Calculated properties

Calculations on Zr2Ag (space group I4/mmm) with vdW-DF2 yield a cell length a of 3.320 angstrom and a cell length c of 12.481 angstrom. Experiment gives it a = 3.246, c = 12.004 Å (MoSi2 type).

Calculations on Heusler SnMnRh2 with revPBE+D3 yield a spin moment per Rh atom of 0.00 μ_B and a spin moment per Mn atom of 3.69 μ_B.

With BLYP, we obtain for defect chalcopyrite In2ZnTe4 a cell length a of 6.435 angstrom and a cell length c of 13.005 angstrom. In the lab, it shows a = 6.11, c = 12.22 Å.

With r2SCAN, we obtain for half-Heusler PtYSb a computed E_gap of 0.44 eV. In the lab, PtYSb (F-43m) shows a band gap of 0.16 eV (high-temperature resistivity).